Calculated properties

cubic NdNiO₃ by PBE -> cell volume per atom 10.9 A^3/atom [experimental value: NdNiO3 (Pnma): volume 11.03 Å³/atom (diffraction)]
C₃Ge₉Sn₄ [P3m1] by PBEsol (remark: without LO-TO splitting) -> highest phonon wavenumber at q = 0 (without LO–TO splitting) 610 1/cm
awaruite (FeNi₃), -1% biaxial strain in the (001) plane by PBE -> cell volume per atom 11.0 A^3/atom [experimental value: unstrained FeNi3 (Pm-3m): volume 11.14 Å³/atom (diffraction)]
IrPd [R3̄m], +1.2% biaxial strain in the (0001) plane by PW91 (remark: doubtful: the average over energy may be far from the value at the Fermi level itself, and can even change the other way) -> mean density of states in a window of roughly ±0.2 eV centred on EF 1.192 states/eV per atom